| formula | symmetry | case | functional | result | experiment |
|---|---|---|---|---|---|
| TaTiGe2 | #99 | - | PET-MAD-S 1.6 (machine-learned potential) | arithmetic mean of the Voigt and Reuss shear moduli 55.63 GPa; VRH-averaged elastic modulus E 145.8 GPa; elastic stiffness c11 198.8 GPa; elastic stiffness c12 68.82 GPa; elastic stiffness c13 78.55 GPa; elastic stiffness c33 337.1 GPa | - |
| antifluorite K2S | - | - | GGA-PBEsol | arithmetic mean of the Voigt and Reuss shear moduli 10.15 GPa; VRH-averaged elastic modulus E 26.18 GPa; elastic stiffness c11 36.79 GPa; elastic stiffness c12 12.77 GPa; elastic stiffness c44 9.07 GPa | - |
| B1 LiCl | - | - | GGA-PBEsol | arithmetic mean of the Voigt and Reuss shear moduli 23.91 GPa; VRH-averaged elastic modulus E 58.54 GPa; elastic stiffness c11 64.32 GPa; elastic stiffness c12 20.92 GPa; elastic stiffness c44 25.50 GPa | shear modulus 19.26 GPa (rock salt, 295 K, Hill average of measured single-crystal constants, ultrasonic pulse), Young's modulus 47.97 GPa (NaCl structure, polycrystal, 298 K, Voigt-Reuss-Hill average of single-crystal constants, from single-crystal elastic constants), C11 48.99 GPa (NaCl type, single crystal, 299 K, adiabatic), C12 22.8 GPa (single crystal, 300 K), C44 24.6 GPa (single crystal, 300 K) |
| O3-RhNaO2 | #166 | under biaxial strain of +3% in the (11-20) plane | GGA-PBEsol | arithmetic mean of the Voigt and Reuss shear moduli 60.50 GPa; VRH-averaged elastic modulus E 152.6 GPa; strain energy 13.52 meV/atom; mean biaxial stress (tension positive) 6.618 GPa; Voigt-Reuss-Hill Poisson ratio ν_VRH 0.261 | - |
| Pt3Au | Pm-3m | - | PET-OMAD-S (machine-learned potential) | arithmetic mean of the Voigt and Reuss shear moduli 40.05 GPa; VRH-averaged elastic modulus E 113.8 GPa; frequency of the highest optical mode at Γ in the computed cell 186.3 cm-1; enthalpy of mixing ΔH_mix with respect to pure Fm-3m platinum and Fm-3m gold 53.13 meV/atom; Voigt-Reuss-Hill Poisson ratio ν_VRH 0.420; polycrystalline P-wave velocity 3.728 km/s | - |
| ThCr2Si2-type Co2SrSi2 | #139 | - | PET-OMAD-S (machine-learned potential) | arithmetic mean of the Voigt and Reuss shear moduli 69.50 GPa; VRH-averaged elastic modulus E 165.0 GPa; elastic stiffness c11 209.7 GPa; elastic stiffness c12 62.33 GPa; elastic stiffness c13 56.76 GPa; elastic stiffness c33 90.10 GPa | - |
| 2H-SiC | P63mc | at 10 GPa | GGA-PBEsol | arithmetic mean of the Voigt and Reuss shear moduli 190.8 GPa; VRH-averaged elastic modulus E 460.1 GPa; elastic stiffness c11 554.0 GPa; elastic stiffness c12 146.9 GPa; elastic stiffness c13 85.92 GPa | SiC (phase not stated) at ambient pressure: shear modulus 192 GPa (ceramic, armour-grade tile, density 3.154 g/cm3, ultrasonic), Young's modulus 420 GPa (fibre) |
| NbIr | P4/mmm | - | MACE-MPA-0 (machine-learned potential) | arithmetic mean of the Voigt and Reuss shear moduli 104.0 GPa; VRH-averaged elastic modulus E 273.9 GPa; elastic stiffness c11 432.9 GPa; elastic stiffness c12 142.9 GPa; elastic stiffness c13 166.9 GPa; elastic stiffness c33 423.8 GPa | Young's modulus 268 GPa (L1_0) |
| Si2N2O | #36 | - | PET-OMAD-S (machine-learned potential) | arithmetic mean of the Voigt and Reuss shear moduli 97.02 GPa; VRH-averaged elastic modulus E 232.1 GPa; Voigt-Reuss-Hill Poisson ratio ν_VRH 0.196; polycrystalline P-wave velocity 9.620 km/s; aggregate shear-wave velocity V_S 5.913 km/s; Θ_D (elastic) 848.8 K | shear modulus 100 GPa (ceramic, extrapolated to zero porosity, MgO additive, ultrasonic phase comparison), Young's modulus 222 GPa (ceramic, hot pressed with 5 wt% MgO, 99% dense), Poisson's ratio 0.2 (ceramic, hot pressed with 5 wt% MgO, 99% dense) |
| β-GaN | - | - | SevenNet-0 (machine-learned potential) | arithmetic mean of the Voigt and Reuss shear moduli 85.05 GPa; VRH-averaged elastic modulus E 221.0 GPa; elastic stiffness c11 248.1 GPa; elastic stiffness c12 151.1 GPa; elastic stiffness c44 123.8 GPa; Voigt-Reuss-Hill Poisson ratio ν_VRH 0.299 | C11 285 GPa (4.7 K, picosecond acoustics); GaN (F-43m): Young's modulus 293 GPa (film, Berkovich nanoindentation), C12 149 GPa (film, 515 nm, 295 K, surface Brillouin scattering), C44 157.7 GPa (film, 515 nm, 295 K, surface Brillouin scattering); GaN (P63mc): shear modulus 123 GPa (isotropic average of measured elastic constants); GaN (wurtzite, P63mc): Poisson's ratio 0.23 |
| rock-salt TiC | Fm-3m | - | PET-OMAD-S (machine-learned potential) | arithmetic mean of the Voigt and Reuss shear moduli 157.2 GPa; VRH-averaged elastic modulus E 396.6 GPa; elastic stiffness c11 543.1 GPa; elastic stiffness c12 143.8 GPa; elastic stiffness c44 133.9 GPa; frequency of the highest optical mode at Γ in the computed cell 593.8 cm-1 | shear modulus 182 GPa (cubic, polycrystal, 293 K), Young's modulus 489 GPa (polycrystal, 300 K, nanoindentation), C11 500 GPa (NaCl structure), C12 113 GPa (cubic, single crystal, 298 K), C44 175 GPa (NaCl structure) |
| ordered HgS0.5Te0.5 | #156 | - | GGA-PBEsol | arithmetic mean of the Voigt and Reuss shear moduli 12.64 GPa; VRH-averaged elastic modulus E 34.84 GPa; elastic stiffness c11 63.97 GPa; elastic stiffness c12 41.03 GPa; elastic stiffness c13 34.17 GPa; elastic stiffness c33 82.45 GPa | - |
| TiNaS2 | #166 | - | PET-OMAD-S (machine-learned potential) | arithmetic mean of the Voigt and Reuss shear moduli 39.00 GPa; VRH-averaged elastic modulus E 97.13 GPa; elastic stiffness c11 125.0 GPa; elastic stiffness c12 31.07 GPa; elastic stiffness c13 39.39 GPa; elastic stiffness c33 103.2 GPa | - |
| KH | #225 | - | PET-OMAD-S (machine-learned potential) | arithmetic mean of the Voigt and Reuss shear moduli 10.78 GPa; VRH-averaged elastic modulus E 25.75 GPa; elastic stiffness c11 30.97 GPa; elastic stiffness c12 5.63 GPa; elastic stiffness c44 9.67 GPa; Voigt-Reuss-Hill Poisson ratio ν_VRH 0.195 | - |
| Ba2HfO4 | I4/mmm | - | PET-OMAD-S (machine-learned potential) | arithmetic mean of the Voigt and Reuss shear moduli 59.83 GPa; VRH-averaged elastic modulus E 152.7 GPa; elastic stiffness c11 232.5 GPa; elastic stiffness c12 55.92 GPa; elastic stiffness c13 65.49 GPa; elastic stiffness c33 187.9 GPa | - |
| half-Heusler SnPtTi | - | - | PET-OMAD-S (machine-learned potential) | arithmetic mean of the Voigt and Reuss shear moduli 54.99 GPa; VRH-averaged elastic modulus E 146.2 GPa; elastic stiffness c11 203.3 GPa; elastic stiffness c12 112.8 GPa; elastic stiffness c44 62.66 GPa; Voigt-Reuss-Hill Poisson ratio ν_VRH 0.330 | - |
| AlCuTi | #156 | - | PET-OMAD-S (machine-learned potential) | arithmetic mean of the Voigt and Reuss shear moduli 32.72 GPa; VRH-averaged elastic modulus E 89.38 GPa; elastic stiffness c11 167.9 GPa; elastic stiffness c12 82.39 GPa; elastic stiffness c13 70.20 GPa; elastic stiffness c33 221.1 GPa | - |
| Mo2TaTi | #225 | - | EAM (force field) | arithmetic mean of the Voigt and Reuss shear moduli 86.34 GPa; VRH-averaged elastic modulus E 227.1 GPa; elastic stiffness c11 296.0 GPa; elastic stiffness c12 158.7 GPa; elastic stiffness c44 100.6 GPa; Voigt-Reuss-Hill Poisson ratio ν_VRH 0.315 | - |
| B1 InN | - | - | GGA-PBEsol | arithmetic mean of the Voigt and Reuss shear moduli 104.8 GPa; VRH-averaged elastic modulus E 263.1 GPa; elastic stiffness c11 286.8 GPa; elastic stiffness c12 126.1 GPa; elastic stiffness c44 125.1 GPa; frequency of the highest optical mode at Γ in the computed cell 478.3 cm-1 | - |
| Ba2NH | #166 | - | GGA-PBEsol | arithmetic mean of the Voigt and Reuss shear moduli 21.36 GPa; VRH-averaged elastic modulus E 53.70 GPa; elastic stiffness c11 75.17 GPa; elastic stiffness c12 24.71 GPa; elastic stiffness c13 20.16 GPa | - |
| AlIn2PSb2 | #119 | - | PET-OMAD-S (machine-learned potential) | arithmetic mean of the Voigt and Reuss shear moduli 24.66 GPa; VRH-averaged elastic modulus E 63.62 GPa; elastic stiffness c11 89.53 GPa; elastic stiffness c12 22.70 GPa; elastic stiffness c13 39.57 GPa; elastic stiffness c33 72.28 GPa | - |
| ordered LaAs0.5P0.5 | #123 | - | PET-OMAD-S (machine-learned potential) | arithmetic mean of the Voigt and Reuss shear moduli 16.16 GPa; VRH-averaged elastic modulus E 45.28 GPa; frequency of the highest optical mode at Γ in the computed cell 147.0 cm-1; energy of mixing ΔE_mix (reference states: LaP and LaAs, both in space group Fm-3m) 3.711 meV/atom; Voigt-Reuss-Hill Poisson ratio ν_VRH 0.401; polycrystalline P-wave velocity 4.149 km/s | - |
| MgGeN2 | #156 | under biaxial strain of +0.75% in the (0001) plane | GGA-PBEsol | arithmetic mean of the Voigt and Reuss shear moduli 70.16 GPa; VRH-averaged elastic modulus E 178.5 GPa; elastic stiffness c11 237.9 GPa; elastic stiffness c12 90.01 GPa; elastic stiffness c13 64.47 GPa; elastic stiffness c33 262.9 GPa | - |
| AuLi2Ge | #216 | - | PET-OMAD-S (machine-learned potential) | arithmetic mean of the Voigt and Reuss shear moduli 30.76 GPa; VRH-averaged elastic modulus E 80.53 GPa; elastic stiffness c11 82.79 GPa; elastic stiffness c12 64.15 GPa; elastic stiffness c44 64.41 GPa; Voigt-Reuss-Hill Poisson ratio ν_VRH 0.309 | - |
| AlB2N2P | #156 | - | GGA-PBEsol | arithmetic mean of the Voigt and Reuss shear moduli 103.3 GPa; VRH-averaged elastic modulus E 264.8 GPa; elastic stiffness c11 328.4 GPa; elastic stiffness c12 144.6 GPa; elastic stiffness c13 91.29 GPa; elastic stiffness c33 525.5 GPa | - |
| ZrWN | P3m1 | - | MACE-MPA-0 (machine-learned potential) | arithmetic mean of the Voigt and Reuss shear moduli 43.24 GPa; VRH-averaged elastic modulus E 120.9 GPa; elastic stiffness c11 300.8 GPa; elastic stiffness c12 129.3 GPa; elastic stiffness c13 147.8 GPa; elastic stiffness c33 325.8 GPa | - |
| beta-cristobalite SiO2 | #122 | under biaxial strain of +2.25% in the (001) plane | GGA-PBEsol | arithmetic mean of the Voigt and Reuss shear moduli 28.17 GPa; VRH-averaged elastic modulus E 59.13 GPa; elastic stiffness c11 87.59 GPa; elastic stiffness c12 -43.56 GPa; elastic stiffness c13 11.38 GPa | unstrained SiO2 (amorphous, fused silica): Young's modulus 72 GPa (298 K); unstrained SiO2 (amorphous, glass): shear modulus 31 GPa |
| scheelite-type MoBaO4 | #88 | at 12 gigapascals | GGA-PBEsol | arithmetic mean of the Voigt and Reuss shear moduli 21.96 GPa; VRH-averaged elastic modulus E 61.81 GPa; elastic stiffness c11 152.2 GPa; elastic stiffness c12 132.0 GPa; elastic stiffness c13 87.23 GPa | - |
| GeC | #166 | under biaxial strain of -2.4% in the (0001) plane | GGA-PBEsol | arithmetic mean of the Voigt and Reuss shear moduli 131.4 GPa; VRH-averaged elastic modulus E 322.1 GPa; elastic stiffness c11 435.9 GPa; elastic stiffness c12 108.5 GPa; elastic stiffness c13 55.88 GPa; elastic stiffness c33 450.6 GPa | - |
| half-Heusler SnCoV | - | - | GGA-PBEsol | arithmetic mean of the Voigt and Reuss shear moduli 60.55 GPa; VRH-averaged elastic modulus E 161.9 GPa; elastic stiffness c11 283.6 GPa; elastic stiffness c12 106.7 GPa; elastic stiffness c44 46.78 GPa | - |
| D022 Al3Nb | - | - | PET-OMAD-S (machine-learned potential) | arithmetic mean of the Voigt and Reuss shear moduli 85.34 GPa; VRH-averaged elastic modulus E 205.1 GPa; elastic stiffness c11 211.2 GPa; elastic stiffness c12 104.9 GPa; elastic stiffness c13 35.80 GPa; elastic stiffness c33 256.2 GPa | - |
| B2NP | P3m1 | - | GGA-PBEsol | arithmetic mean of the Voigt and Reuss shear moduli 193.2 GPa; VRH-averaged elastic modulus E 449.7 GPa; elastic stiffness c11 467.4 GPa; elastic stiffness c12 90.23 GPa; elastic stiffness c13 60.65 GPa; elastic stiffness c33 665.1 GPa | - |